Computed values

| compound | symmetry | observed | method | remark | formation enthalpy [eV/atom] |
|---|---|---|---|---|---|
| tetragonal Na₂CaH₂Cl₂ | P4/mmm, no. 123 | - | SevenNet-l3i5+D3(BJ) (machine-learned potential) | - | -1.17 |
| orthorhombic YScCo₂Ga₁₀ | Pmmm, no. 47 | - | optB88-vdW | - | -0.42 |
| LiGaO2 | Pna21 | - | revPBE | doubtful: it includes the strain energy of another functional's geometry | -1.75 |
| trigonal WNbSe₂Te₂ | P3m1, no. 156 | - | rev-vdW-DF2 | - | -0.45 |
| Cu5Co3 | Im-3m | - | MACE-MPA-0 (machine-learned potential) | - | 0.24 |
| orthorhombic Sc₃Al₂N₅ | Immm, no. 71 | - | PET-OMat-S (machine-learned potential) | - | -1.61 |
| orthorhombic CoPtGeSi | Pmm2, no. 25 | - | PET-OMat-S (machine-learned potential) | - | -0.30 |
| orthorhombic SnWS₃Se | Ima2, no. 46 | - | GGA-PBE | doubtful: it includes the strain energy of another functional's geometry | -0.37 |
| monoclinic antimony(III) sulfide | C2/m, no. 12 | Sb2S3 (Pnma): formation enthalpy -141.8 kJ/mol (298 K) | SCAN | doubtful: it includes the strain energy of another functional's geometry | -0.23 |
| α-quartz-type aluminum orthophosphate | - | formation enthalpy -1734 kJ/mol, or -2.995 eV/atom (298.15 K, HF solution calorimetry of Juza et al.) | PW91 | doubtful: it includes the strain energy of another functional's geometry | -2.61 |
| tetragonal TiNbRu₂ | P4/mmm, no. 123 | - | GGA-PBEsol | - | -0.47 |
| monoclinic TiTaNbSi₆ | P2, no. 3 | - | r²SCAN | - | -0.51 |
| ScGa2AlO6 | R3 | - | DFT-LDA | doubtful: it includes the strain energy of another functional's geometry | -2.92 |
| hexagonal InScSbI | P-6m2, no. 187 | - | PET-OMat-S (machine-learned potential) | doubtful: it includes the strain energy of another functional's geometry | -0.43 |
| B1 beryllium telluride | - | - | r²SCAN | - | 0.12 |
| trigonal Nb₂Mo₂CP₃ | P3m1, no. 156 | - | GGA-PBEsol | - | -0.69 |
| wurtzite SiGe | P6₃mc, no. 186 | - | GGA-PBE | - | 0.04 |
| monoclinic ZrTi₂N₃ | C2/c, no. 15 | - | r²SCAN | - | -1.93 |
| rhombohedral SbGaSeTe₂ | R3m, no. 160 | - | DFT-LDA | - | -0.20 |
| trigonal lanthanum yttriate | P-3m1, no. 164 | - | GGA-PBEsol | - | -3.56 |
| trigonal MgZnSe₂ | P3m1, no. 156 | - | GGA-PBEsol | - | -0.92 |
| tetragonal lanthanum orthoniobate | P-4m2, no. 115 | - | GGA-PBE | doubtful: it includes the strain energy of another functional's geometry | -2.72 |
| trigonal LiIn₂ | P-3m1, no. 164 | - | PET-OMAD-S (machine-learned potential) | - | -0.18 |
| RuNiSi2 | Pmc21 | - | GGA-PBE | - | -0.56 |
| cubic CoNiSi | F-43m, no. 216 | - | GGA-PBEsol | - | -0.07 |
| rhombohedral Pt₄SiGe₃ | R3, no. 146 | - | r²SCAN+rVV10 | doubtful: it includes the strain energy of another functional's geometry | -0.35 |
| tetragonal KLaHf₂Se₆ | P4/mmm, no. 123 | - | BLYP | doubtful: it includes the strain energy of another functional's geometry | -1.50 |
| rhombohedral RhCo₄ | R-3m, no. 166 | - | GGA-PBEsol | - | 0.08 |
| trigonal AuCuSn₂ | P-3m1, no. 164 | - | MS2 | doubtful: it includes the strain energy of another functional's geometry | -0.16 |
| B2 AlRu | - | formation enthalpy -124 kJ/mol, or -0.643 eV per atom (give or take 0.017, by direct synthesis calorimetry) | PET-OMat-S (machine-learned potential) | - | -0.63 |
| rhombohedral V₂CO | R-3m, no. 166 | - | GGA-PBEsol | - | -1.27 |
| monoclinic Pb₂LaTaO₆ | C2/m, no. 12 | - | GGA-PBEsol | - | -2.38 |